Calculated properties

* L12 TiPd3 (Pm-3m): r2SCAN (remark: doubtful) density of states within about 0.2 eV of the Fermi energy 0.324 states/eV per atom
* trigonal Sn₄Au₂NiPd (No. 164), -1.2% biaxial strain in the (0001) plane: PBEsol V/N 19.8 Å3/atom
* rhombohedral Cd₂NF (No. 166), +1% uniaxial strain along [0001]: PBEsol density of states within about 0.2 eV of the Fermi energy 0.163 states/eV per atom, mean Fermi velocity ⟨v_F⟩ 2.325 10⁵ m/s
* tetragonal PdCoGe (No. 129): r2SCAN formation energy per atom -0.25 eV atom⁻¹
* orthorhombic NbTa₅C₆ (No. 47), +0.75% biaxial strain in the (001) plane: PBEsol theoretical electronic band gap 0.00 eV
* ordered GaSe₀.₅S₀.₅, two-dimensional structure, +1% biaxial strain in its plane: r2SCAN (remark: doubtful) ionization energy 6.39 eV
* monoclinic Ge₂N₂O (No. 12): MACE-MPA-0 (machine-learned potential) V/N 10.7 Å3/atom [measured: Ge2N2O (Cmc21): volume 13.68 Å³/atom (diffraction)]
* Li2AlBZrO6 (R3m): MACE-MPA-0 (machine-learned potential) (remark: without LO-TO splitting) ω_max(Γ) 1085 cm-1
* hexagonal PdCo₃ (No. 187): PET-OMat-S (machine-learned potential) formation energy per atom 0.06 eV atom⁻¹
* YSi2 (P6/mmm): PBEsol V/N 18.6 Å3/atom [measured: volume 17.53 Å³/atom (diffraction)]
* hexagonal close-packed technetium: WC+SOC theoretical electronic band gap 0.00 eV [measured: band gap 0 eV (a metal, no gap)]
* orthorhombic ordered W₀.₅Mo₀.₅ (No. 38): r2SCAN density of states within about 0.2 eV of the Fermi energy 0.472 states/eV per atom
* trigonal Ga₂InP₃ (No. 156), +1.5% biaxial strain in the (0001) plane: PBEsol a 4.004 Å, c lattice constant 9.637 Å, ρ 4.309 g/cm3, average nearest-neighbor distance 2.389 Å, shortest center-to-vertex distance in the Ga coordination polyhedron 2.347 Å, first-shell Ga bond distance (max.) 2.423 Å
* tetragonal copper dialuminide (CuAl₂) (No. 139), +2.4% biaxial strain in the (001) plane: MACE-MPA-0 (machine-learned potential) V/N 15.0 Å3/atom [measured: unstrained CuAl2 (I4/mcm): volume 14.96 Å³/atom (diffraction)]
* orthorhombic Al₃B₅N₈ (No. 38): rev-vdW-DF2 (remark: doubtful) hole conductivity effective mass (directional harmonic mean) 1.119 m_e
* tetragonal AuNaCs₂Cl₆ (No. 139), at 6 GPa: PBE hole conductivity effective mass (directional harmonic mean) 3.784 m_e
* cubic NiPdSi (No. 216): PBE density of states at the Fermi level 0.605 states/eV per atom, mean Fermi velocity ⟨v_F⟩ 6.744 10⁵ m/s
* trigonal ScGe₂SbSe₅ (No. 156), -2.25% biaxial strain in the (0001) plane, other dimensions held: LDA (remark: doubtful: the gap is so narrow that the bands may be inverted) CBM effective mass 0.55 m_e
* monoclinic ordered WS₁.₂₅Se₀.₇₅ (No. 6), Pm order with 18% unlike pairs: r2SCAN0 (remark: doubtful: it includes the strain energy of another functional's geometry) energy relative to the Pm ordering with 25% unlike pairs 2.456 meV per atom
* tetragonal MnTiSr₂O₆ (No. 123): CHGNet 0.3.0 (machine-learned potential) (remark: not the ground state) V/N 12.0 Å3/atom
* monoclinic ordered Ta₁.₅Nb₀.₅O₅ (No. 6), +1.6% biaxial strain in the (001) plane: PET-MAD-S 1.6 (machine-learned potential) energy relative to the unstrained structure 7.474 meV per atom, mean in-plane stress (negative in compression) 4.304 GPa
* rhombohedral Zn₃PbS₄ (No. 160), on the lattice of PbCd3S4: PBE theoretical E_g (direct) 1.016 eV
* hexagonal ReWSe₂Te₂ (No. 187): rev-vdW-DF2 V/N 22.4 Å3/atom
* monoclinic FeMnGe₂ (No. 4), -0.8% uniaxial strain along [100]: PBE a 4.672 Å, unit-cell edge length b 4.724 Å, c lattice constant 4.724 Å, ρ 8.159 g/cm3, average nearest-neighbor distance 2.387 Å, shortest center-to-vertex distance in the Mn coordination polyhedron 2.410 Å